Ge2 N4 Si1 (P21/m) (+4.5% [001]/[010] shear strain) was studied in PET-MAD-S 1.6 (machine-learned potential), where its energy relative to the unstrained cell equals 6.110 meV/atom and its shear stress equals 3.747 GPa. Within PBE, Ti2Nb3N5 (P-6m2) is found to have a volume of 10.5 Å³ per atom. ZrNiSn (P-62m) was studied in PBEsol (remark: doubtful: it includes the strain energy of another functional's geometry), where its formation energy equals -0.58 eV per atom. ordered Na0.5Li0.5Se (P63/mmc) was studied in r2SCAN, where its density equals 3.499 g/cm³, its mean distance to the nearest neighbour equals 2.681 Å, its lattice constant a equals 4.487 Å, its lattice constant c equals 10.23 Å and its mean distance from the Se site to its first shell of neighbours equals 2.472 Å. Within PBEsol, Ga1 In1 Se1 Te1 (Ima2) is found to have a formation energy of -0.26 eV per atom. SnWS5 (C2) was studied in PBE (remark: doubtful: the gap is so narrow that the bands may be inverted), where its electron effective mass equals 0.23 electron masses. ScSb3Se3Te3 (R3m) was studied in rev-vdW-DF2 (remark: doubtful), where its electron effective mass equals 0.16 electron masses. Ca1 Mo1 O6 Sr2 (Fm-3m) (under 2 GPa) was studied in CHGNet 0.3.0 (machine-learned potential), where its volume equals 14.3 Å³ per atom. In experiments on Ca1 Mo1 O6 Sr2 (P21/c) at ambient pressure, the volume is 13.79 Å³/atom (diffraction).